DFT results

Compound & Symmetry & Case & Functional & Remark & Result & experimental value \\
\hline
Li$_{3}$S$_{4}$Sb & P$\bar{4}$3m, no. 215 & - & PBEsol+D3(BJ) & - & bulk modulus B$_{0}$ 11 GPa & - \\
ordered Hf$_{0.75}$Zr$_{0.25}$O$_{2}$ & P$\bar{4}$m2, no. 115 & - & GW (G0W0@PBE) & - & computed direct band gap 6.013 eV & - \\
Zn2SeS & P3m1 & +1% uniaxial strain along [11-20] & r²SCAN+D3(BJ)-ATM & - & total (electronic + ionic) dielectric constant 8.8 & - \\
ordered Cd$_{0.8}$Zn$_{0.2}$Te & Imm2, no. 44 & -2% biaxial strain in the (001) plane & r2SCAN & - & atomic volume 33.3 Å3/atom & - \\
ordered Bi$_{2}$S$_{1.5}$Te$_{1.5}$ & - & 2D sheet, +1.6% biaxial strain in its plane & PBE+D3(BJ) & - & CBM depth below vacuum 5.13 eV & - \\
hexagonal La$_{2}$O$_{3}$ & - & - & LDA & - & one-third of the trace of the high-frequency dielectric tensor 4.786 & electronic permittivity = 4 (refractive index squared) \\
CrCsO4Si & No. 62 & - & PBE+U & - & atomic volume 18.6 Å3/atom & - \\
ordered MgS$_{0.5}$Se$_{0.5}$ & P$\bar{4}$m2, no. 115 & +2.4% biaxial strain in the (001) plane & PET-OMat-S (machine-learned potential) & - & atomic volume 25.3 Å3/atom & - \\
chalcopyrite AgGaS$_{2}$ & - & +1% biaxial strain in the (001) plane & PET-OMat-S (machine-learned potential) & without LO-TO splitting & highest Γ-point phonon frequency 334 cm⁻¹ & unstrained AgGaS2 (I-42d): highest zone-centre phonon = 368 cm⁻¹ (a transverse E mode) \\
RbO (rubidium oxide) & Immm, no. 71 & - & PBE & - & atomic volume 23.2 Å3/atom & - \\
AsS$_{3}$Tl$_{3}$ & R3m, no. 160 & at 0.5 GPa & PBEsol & - & ΔV/V -1.905 % & - \\
La$_{7}$Os$_{2}$Ni$_{2}$B$_{9}$ (lanthanum osmium nickel boride) & C2/m, no. 12 & - & PBE & - & unit-cell parameter a 12.89 Å; length of lattice vector b 5.415 Å; cell length c 12.19 Å; lattice parameter β (conventional cell) 111.6 deg & - \\
GeNb$_{2}$O$_{6}$ & P$\bar{3}$m1, no. 164 & - & SevenNet-0 (machine-learned potential) & - & atomic volume 11.1 Å3/atom & - \\
ordered PbSe$_{0.5}$Te$_{0.5}$ & Pm, no. 6 & -3% biaxial strain in the (010) plane & r2SCAN & - & direction-averaged hole mass m$_{h}$ (harmonic mean) 0.113 m_e; ⟨σ$_{∥}$⟩ (tension positive) -2.801 GPa & - \\
Cu2NiSn & Fm-3m & - & LDA & doubtful: it includes the strain energy of another functional's geometry & ΔH$_{f}$ 0.09 eV per atom & Cu2NiSn (alloy, Fm-3m): formation enthalpy = -56.39 kJ/mol (298 K, tin solution drop calorimetry) \\
ScVMnCo & P4mm & - & PBEsol & - & average electron speed at the Fermi level 2.354 10⁵ m/s & - \\
Cs$_{2}$I$_{2}$Ni$_{3}$P$_{2}$ & Fmm2, no. 42 & at 0.5 GPa & PBEsol & - & atomic volume 27.4 Å3/atom & - \\
Na$_{4}$RuIrO$_{6}$ (sodium ruthenium iridium oxide) & C2, no. 5 & +1.5% uniaxial strain along [100] & MACE-MPA-0+D3(BJ) (machine-learned potential) & - & strain energy 1.154 meV atom⁻¹; uniaxial tensile stress (negative in compression) 2.177 GPa & - \\
Ge3SeTe2 & C2/m & at 1 GPa & PBEsol & doubtful: the gap is so narrow that the bands may be crossed or inverted & computed band-gap energy 0.11 eV & - \\
CSi$_{3}$ & R3m, no. 160 & - & PET-OMAD-S (machine-learned potential) & - & atomic volume 14.5 Å3/atom & - \\
γ-N$_{5}$P$_{3}$ & - & -3.6% uniaxial strain along [001], other dimensions held & HSE06@PBE & - & computed direct band gap 4.711 eV & - \\
ordered W$_{0.5}$Mo$_{0.5}$SSe & Pm, no. 6 & - & MACE-MPA-0+D3(BJ) (machine-learned potential) & - & bulk modulus B$_{0}$ 65 GPa & - \\
NbWO4 & Cmmm & +3.6% biaxial strain in the (001) plane & PBEsol+SOC & - & D(E) averaged from about 0.2 eV below to about 0.2 eV above E$_{F}$ 0.489 states/eV per atom & - \\
MoSeTe & P3m1, no. 156 & - & rev-vdW-DF2 & - & ΔH$_{f}$ -0.44 eV per atom & - \\
SiGe7 & Pmm2 & +0.75% shear strain between [100] and [010] & PBE & without LO-TO splitting & highest Γ-point phonon frequency 372 cm⁻¹ & - \\
thortveitite-type In$_{2}$O$_{7}$Si$_{2}$ & - & -1.2% uniaxial strain along [100] & HSE06@PBE & - & computed direct band gap 4.705 eV & - \\
Heusler TiFe2Sn & Fm-3m & +0.5% biaxial strain in the (001) plane & LAK & - & atomic volume 14.1 Å3/atom & unstrained TiFe2Sn (Fm-3m): volume = 13.96 Å³/atom (diffraction) \\
AsIn$_{4}$NP$_{2}$ & R3m, no. 160 & - & GFN1-xTB (tight binding) & - & atomic volume 24.4 Å3/atom & - \\
C$_{6}$GeSi$_{5}$ & P3m1, no. 156 & - & RPBE & doubtful: it includes the strain energy of another functional's geometry & ΔH$_{f}$ -0.10 eV per atom & - \\
Mg$_{6}$CuSb (magnesium copper antimonide) & Amm2, no. 38 & - & r2SCAN & - & unit-cell parameter a 4.926 Å; length of lattice vector b 6.135 Å; cell length c 11.26 Å; ρ 3.232 g/cm3; average nearest-neighbor distance 2.842 Å & - \\
AsGa$_{3}$InN$_{3}$ & P3m1, no. 156 & - & PET-OMat-S (machine-learned potential) & - & isotropic shear modulus μ (Hill approximation) 52.70 GPa; Hill Young's modulus E$_{H}$ 135.9 GPa; elastic constant C$_{11}$ 169.7 GPa; elastic constant C$_{12}$ 72.91 GPa; elastic constant C$_{13}$ 66.73 GPa; elastic constant C$_{33}$ 218.0 GPa & - \\
ScNbGa$_{4}$ intermetallic & F222, no. 22 & - & PBE & - & D(E) averaged from about 0.2 eV below to about 0.2 eV above E$_{F}$ 0.708 states/eV per atom & - \\